First-principles data

compound & symmetry & case & functional & result & expt. \\
\hline
Sn$_{8}$CuIn & C222, #21 & - & PBEsol & density of electronic states g(E) within roughly 0.2 eV on either side of the Fermi level 0.485 states/eV per atom & - \\
Sc$_{2}$MgTe$_{4}$ & R$\bar{3}$m, #166 & - & GW (G0W0@r2SCAN) & calculated minimum direct band gap 2.678 eV & - \\
BaBi2HfO6 & R3 & - & r2SCANh & calculated minimum direct band gap 4.070 eV & - \\
Zr2WSi2 & P4/mbm & +2.4% biaxial strain in the (001) plane & PBEsol & volume 17.1 Å³ per atom & - \\
Ga$_{2}$In$_{2}$BAs$_{5}$ & C2, #5 & - & r2SCAN & ΔE vs. I$\bar{4}$m2 order -0.870 meV atom⁻¹ & - \\
CuGdF$_{6}$ & R$\bar{3}$m, #166 & - & HSE06 & magnetic moment 1.12 Bohr magnetons per atom & - \\
chalcopyrite cadmium silicon arsenide & - & -1.5% (100) biaxial strain & HSE06 & calculated minimum direct band gap 1.560 eV; reciprocal of the direction-averaged inverse hole effective mass 0.185 m_0; elastic strain energy 3.810 meV atom⁻¹; direction-averaged in-plane stress σ$_{ip}$ (positive for tension) -1.609 GPa & unstrained CdSiAs2 (I-42d): band gap 1.6 eV \\
AlLaF$_{6}$ & Fm$\bar{3}$m, #225 & -2% uniaxial strain parallel to [110] & HSE06 & ρ$_{calc}$ 3.291 g cm⁻³; average nearest-neighbor distance ⟨d$_{NN}$⟩ 1.872 Å; shortest bond length from F to its first coordination sphere 1.806 Å; d$_{max}$ from F to its first coordination shell 1.810 Å; average strain perpendicular to the loading direction 0.797 % & - \\